Task: estimate the WC result for 2H-WSe2.
Answer: calculated energy band gap 0.94 eV
In experiments on it, the band gap is 1.2 eV (n-type).

Q: What does r²SCAN+D3(BJ) give for In2AlTe2S2 (No. 156) (at p = 4.5 GPa)?
A: The electronic density of states at the Fermi level N(E_F) is 0.463 states/eV per atom.

Task: estimate the PET-OMat-S (machine-learned potential) result for HgZn2SeTe2 (No. 156) (remark: without LO-TO splitting).
Answer: highest phonon wavenumber at q = 0 (without LO–TO splitting) 200 cm-1

Task: estimate the GGA-PBEsol result for CdZnO2 (cadmium zinc oxide) (No. 26) (ordered Pm structure with 67% unlike-atom pairs).
Answer: calculated energy band gap 0.00 eV

Q: What does AM05 give for Pt6GeSi2 (No. 189) (-1% equibiaxial strain in (0001))?
A: The mean density of states in a window of roughly ±0.2 eV centred on E_F is 0.232 states/eV per atom.

Task: estimate the r²SCAN+D3(BJ) result for cubic Si3N4 (+0.75% equibiaxial strain in (001)).
Answer: total energy per atom referenced to zero strain 1.732 meV atom⁻¹ and mean in-plane stress (negative in compression) 4.625 GPa

Q: What does DFT-LDA give for ZrTiO4 (zirconium titanium oxide) (No. 119) (uniaxial strain ∥ [110]: +2.4%, transverse dimensions constant)?
A: The calculated energy band gap is 2.12 eV.
Measurements on unstrained ZrTiO4 (alloy, Pbcn) find a band gap of 3.65 eV (diffuse reflectance at room temperature).

Task: estimate the PBE+D4 result for AuAlF4 (gold aluminum fluoride) (No. 65).
Answer: electron band mass 0.80 m_e

Q: What does MACE-MPA-0 (machine-learned potential) give for YLuSi2O7 (C2) (+1.5% uniaxial strain along [010])?
A: The total energy per atom referenced to zero strain is 1.087 meV atom⁻¹ and the uniaxial stress (+ tensile, − compressive) is 1.792 GPa.

Q: What does Stillinger-Weber (force field) give for Cd4HgS5 (cadmium mercury sulfide) (No. 156) (ordered P3m1 structure with 10% unlike-atom pairs)?
A: The energy difference ΔE with respect to the P3m1 arrangement having 20% dissimilar-atom pairs is 0.000 meV atom⁻¹.

Q: What does PET-OMat-S (machine-learned potential) give for Pb6S3SeTe2 (No. 156) (remark: doubtful: it relaxed to a cell whose proportions differ from the given one's by over 8%)?
A: The elastic stiffness c11 is 35.50 GPa, the elastic stiffness c12 is 35.57 GPa, the elastic stiffness c13 is 22.18 GPa, the elastic stiffness c33 is 25.28 GPa and the elastic stiffness c44 is 6.97 GPa.

Task: estimate the GGA-PBE result for Rh3Cu3Al2 (R-3m) (at 4 GPa).
Answer: calculated energy band gap 0.00 eV